Computed values

| crystal | symmetry | case | measured | functional | remark | result |
|---|---|---|---|---|---|---|
| berndtite (tin disulfide) | P-3m1, no. 164 | -2.4% equibiaxial strain in (0001) | unstrained SnS2 (berndtite, P-3m1): density 4.5 g/cm³ (synthetic); unstrained SnS2 (hexagonal, P-3m1): a = 3.65, c = 5.88 Å | PBE+D3(BJ) | - | a-axis length 3.579 angstrom; lattice constant c 5.916 angstrom; mass density 4.625 g/cm^3; average distance from each atom to its closest neighbor 2.559 angstrom; d_min(S–first shell) 2.559 angstrom; maximum distance from S to its first-shell neighbors 2.559 angstrom |
| NaWO3 | Pm-3m | - | a = 3.83 Å (perovskite) | DFT (LDA) | - | a-axis length 3.835 angstrom; mass density 7.503 g/cm^3; average distance from each atom to its closest neighbor 2.076 angstrom |
| rhombohedral LaFeO3 (lanthanum ferrite) | R-3c, no. 167 | spins antiparallel between neighbouring (0001) planes | LaFeO3 (orthorhombic, Pnma): density 6.63 g/cm³ | DFT (PBEsol) | - | a-axis length 5.506 angstrom; lattice constant c 13.56 angstrom; mass density 6.832 g/cm^3; average distance from each atom to its closest neighbor 2.065 angstrom |
| rhombohedral AuLi5Cl6 | R3, no. 146 | - | - | DFT (PBE) | - | a-axis length 6.838 angstrom; lattice constant c 19.45 angstrom; mass density 2.811 g/cm^3; average distance from each atom to its closest neighbor 2.395 angstrom; d_min(Cl–first shell) 2.376 angstrom; maximum distance from Cl to its first-shell neighbors 2.628 angstrom |
| rhombohedral bismuth ferrite | R3c, no. 161 | +1.5% equibiaxial strain in (0001) | unstrained BiFeO3 (R3c): a = 5.571, c = 13.872 Å (ceramic, 298 K, XRD Rietveld refinement), density 8.37 g/cm³ | DFT (PBEsol) | - | a-axis length 5.628 angstrom; lattice constant c 13.46 angstrom; mass density 8.438 g/cm^3; average distance from each atom to its closest neighbor 2.019 angstrom; d_min(O–first shell) 1.948 angstrom; maximum distance from O to its first-shell neighbors 2.470 angstrom |
| rhombohedral GaAl3O6 | R3, no. 146 | uniaxial [0001] strain of +1% | - | DFT (PBEsol) | - | a-axis length 4.825 angstrom; lattice constant c 13.26 angstrom; mass density 4.595 g/cm^3; average distance from each atom to its closest neighbor 1.877 angstrom; d_min(Ga–first shell) 1.914 angstrom; maximum distance from Ga to its first-shell neighbors 2.097 angstrom |
| tetragonal RuIn3 | P42/mnm, no. 136 | - | a = 6.995, c = 7.236 Å (powder X-ray diffraction) | DFT (r2SCAN) | - | a-axis length 7.030 angstrom; lattice constant c 7.306 angstrom; mass density 8.195 g/cm^3; average distance from each atom to its closest neighbor 2.672 angstrom |
| hexagonal TiReS4 | P-6m2, no. 187 | external pressure of 1 GPa | - | rVV10 | - | a-axis length 3.316 angstrom; lattice constant c 11.72 angstrom; mass density 5.388 g/cm^3; average distance from each atom to its closest neighbor 2.434 angstrom; mean distance d_avg of the 6 nearest atoms from the Ti site 2.444 angstrom |
| rutile (titanium dioxide) | - | external pressure of 3 GPa | TiO2 (rutile, P42/mnm) at ambient pressure: a = 4.593 Å, density 4.26 g/cm³ (white pigment) | DFT (PBE) | - | a-axis length 4.619 angstrom; lattice constant c 2.960 angstrom; mass density 4.199 g/cm^3; average distance from each atom to its closest neighbor 1.955 angstrom; d_min(Ti–first shell) 1.955 angstrom; maximum distance from Ti to its first-shell neighbors 1.989 angstrom |
| HfZrN2 | P4/mmm | - | - | DFT (PBEsol) | - | a-axis length 3.200 angstrom; lattice constant c 4.530 angstrom; mass density 10.66 g/cm^3; average distance from each atom to its closest neighbor 2.263 angstrom; d_min(N–first shell) 2.263 angstrom; maximum distance from N to its first-shell neighbors 2.265 angstrom |
| monoclinic In3Al2P3As2 | Cm, no. 8 | -1.5% equibiaxial strain in (001) | - | DFT (PBEsol) | - | a-axis length 13.38 angstrom; unit cell dimension b 4.026 angstrom; lattice constant c 10.07 angstrom; mass density 4.468 g/cm^3; average distance from each atom to its closest neighbor 2.431 angstrom; d_min(Al–first shell) 2.347 angstrom |
| ScZr2C3 | I4/mmm | +3% biaxial strain in the (110) plane | - | DFT (LDA) | - | a-axis length 3.292 angstrom; lattice constant c 14.25 angstrom; mass density 5.668 g/cm^3; average distance from each atom to its closest neighbor 2.278 angstrom; d_min(Zr–first shell) 2.278 angstrom; maximum distance from Zr to its first-shell neighbors 2.377 angstrom |
| trigonal Ga2CS | P3m1, no. 156 | - | - | DFT (PBEsol) | doubtful | a-axis length 3.463 angstrom; average distance from each atom to its closest neighbor 2.062 angstrom |
| A15 Mo3Os | Pm-3n, no. 223 | - | a = 4.968 Å, density 13.1 g/cm³ (approximate) | DFT (PBEsol) | - | a-axis length 4.942 angstrom; mass density 13.15 g/cm^3; average distance from each atom to its closest neighbor 2.544 angstrom; d_min(Os–first shell) 2.763 angstrom; maximum distance from Os to its first-shell neighbors 2.763 angstrom |
| trigonal CdHg3Zn2S6 | P3m1, no. 156 | - | - | DFT (PBE) | - | a-axis length 4.091 angstrom; lattice constant c 20.26 angstrom; mass density 5.866 g/cm^3; average distance from each atom to its closest neighbor 2.470 angstrom |
| tetragonal LaRh2As2 | P4/nmm, no. 129 | +1.5% equibiaxial strain in (001) | unstrained LaRh2As2 (CaBe2Ge2-type tetragonal, P4/nmm): a = 4.314, c = 9.88 Å (300 K, x-ray diffraction) | DFT (r2SCAN) | - | a-axis length 4.391 angstrom; lattice constant c 9.767 angstrom; mass density 8.722 g/cm^3; average distance from each atom to its closest neighbor 2.636 angstrom; d_min(As–first shell) 2.456 angstrom; maximum distance from As to its first-shell neighbors 2.557 angstrom |
| zinc-blende ZnS | - | uniaxial [111] strain of -2% | unstrained ZnS (F-43m): a = 5.41 Å (quoted from Landolt-Börnstein); unstrained ZnS (cubic, F-43m): density 4.088 g/cm³ (single crystal, 298 K) | DFT (PBEsol) | - | a-axis length 5.341 angstrom; mass density 4.249 g/cm^3; average distance from each atom to its closest neighbor 2.304 angstrom; d_min(Zn–first shell) 2.304 angstrom; maximum distance from Zn to its first-shell neighbors 2.316 angstrom; average lateral strain 0.505 % |
| tetragonal V3Pt5C2 | P4/mbm, no. 127 | - | - | DFT (PBE) | - | a-axis length 9.939 angstrom; lattice constant c 2.746 angstrom |
| rhombohedral AlBN2 | R32, no. 155 | - | - | rev-vdW-DF2 | - | a-axis length 4.866 angstrom; lattice constant c 19.42 angstrom; mass density 2.469 g/cm^3; average distance from each atom to its closest neighbor 1.556 angstrom |
| rhombohedral Ni3TeO6 (nickel orthotellurate) | R3, no. 146 | +2% equibiaxial strain in (0001) | unstrained Ni3TeO6 (R3): a = 5.103, c = 13.755 Å (diffraction) | DFT (PBEsol) | - | a-axis length 5.170 angstrom; lattice constant c 13.46 angstrom; mass density 6.394 g/cm^3; average distance from each atom to its closest neighbor 2.006 angstrom; d_min(Ni–first shell) 2.014 angstrom; maximum distance from Ni to its first-shell neighbors 2.131 angstrom |
| rhombohedral Li2TaNbO6 | R3, no. 146 | - | - | DFT (PBEsol) | - | a-axis length 5.201 angstrom; lattice constant c 14.19 angstrom; mass density 5.753 g/cm^3; average distance from each atom to its closest neighbor 1.948 angstrom; d_min(Nb–first shell) 1.894 angstrom; maximum distance from Nb to its first-shell neighbors 2.109 angstrom |
| rhombohedral Ni3In2S2 | R-3m, no. 166 | uniaxial [0001] strain of +1.5% | unstrained Ni3In2S2 (shandite, rhombohedral, R-3m): a = 5.375, c = 13.564 Å (300 K, hexagonal setting, powder XRD) | DFT (PBE) | - | a-axis length 5.413 angstrom; lattice constant c 13.85 angstrom; mass density 6.661 g/cm^3; average distance from each atom to its closest neighbor 2.336 angstrom; d_min(S–first shell) 2.172 angstrom; maximum distance from S to its first-shell neighbors 2.172 angstrom |
| tetragonal WMoO6 | P4mm, no. 99 | +1% equibiaxial strain in (001) | - | DFT (PBEsol) | - | a-axis length 5.357 angstrom; lattice constant c 3.930 angstrom; mass density 5.533 g/cm^3; average distance from each atom to its closest neighbor 1.827 angstrom; d_min(O–first shell) 1.721 angstrom; maximum distance from O to its first-shell neighbors 1.914 angstrom |
| monoclinic NbSb2 (niobium diantimonide) | C2/m, no. 12 | - | a = 10.233, b = 3.63, c = 8.329 Å (powder X-ray diffraction, on the paper's own axes), density 8.22 g/cm³ (monoclinic) | DFT (r2SCAN) | - | a-axis length 10.29 angstrom; unit cell dimension b 3.674 angstrom; lattice constant c 8.397 angstrom; mass density 8.138 g/cm^3; average distance from each atom to its closest neighbor 2.864 angstrom; β (conventional cell) 120.1 degrees |
| orthorhombic RbLiTa2O6 | Amm2, no. 38 | - | - | DFT (PBE) | - | a-axis length 7.974 angstrom; unit cell dimension b 5.677 angstrom; lattice constant c 5.793 angstrom; mass density 6.969 g/cm^3; average distance from each atom to its closest neighbor 2.023 angstrom |
| monoclinic SnSi7C8 | Cm, no. 8 | uniaxial [001] strain of -3% | - | DFT (PBE) | - | a-axis length 21.41 angstrom; unit cell dimension b 3.177 angstrom; lattice constant c 5.306 angstrom; mass density 3.908 g/cm^3; average distance from each atom to its closest neighbor 1.889 angstrom; d_min(Si–first shell) 1.812 angstrom |
| rhombohedral CdZnSn2O6 | R3, no. 146 | - | - | DFT (PBEsol) | - | a-axis length 5.410 angstrom; lattice constant c 14.39 angstrom; mass density 6.982 g/cm^3; average distance from each atom to its closest neighbor 2.062 angstrom |
| AlN (aluminum nitride) | - | external pressure of 12 GPa | AlN (hexagonal, P63mc) at ambient pressure: density 3.255 g/cm³ (298 K); AlN (wurtzite, P63mc) at ambient pressure: a = 3.112 Å (300 K) | DFT (PBE) | - | a-axis length 3.078 angstrom; lattice constant c 4.919 angstrom; mass density 3.372 g/cm^3; average distance from each atom to its closest neighbor 1.869 angstrom; d_min(Al–first shell) 1.869 angstrom; maximum distance from Al to its first-shell neighbors 1.881 angstrom |
| cubic MgVO3 | Pm-3m, no. 221 | - | - | DFT (PBE) | - | a-axis length 3.746 angstrom; mass density 3.894 g/cm^3; average distance from each atom to its closest neighbor 2.028 angstrom |
| trigonal Zn3S2Se | P3m1, no. 156 | external pressure of 4 GPa | - | DFT (PBE) | - | a-axis length 3.850 angstrom; lattice constant c 9.442 angstrom; mass density 4.647 g/cm^3; average distance from each atom to its closest neighbor 2.336 angstrom; mean distance d_avg of the 4 nearest atoms from the Zn site 2.360 angstrom |
| Sn4Pb2Se3Te3 | P2/m | at 4 GPa | - | DFT (r2SCAN) | - | a-axis length 7.481 angstrom; unit cell dimension b 4.317 angstrom; lattice constant c 10.61 angstrom; mass density 7.310 g/cm^3; average distance from each atom to its closest neighbor 3.042 angstrom; mean distance d_avg of the 6 nearest atoms from the Pb site 3.104 angstrom |
| trigonal Nb2VN3 | P-3m1, no. 164 | external pressure of 1.5 GPa | - | DFT (PBEsol) | - | a-axis length 3.021 angstrom; lattice constant c 7.431 angstrom; mass density 7.881 g/cm^3; average distance from each atom to its closest neighbor 2.123 angstrom |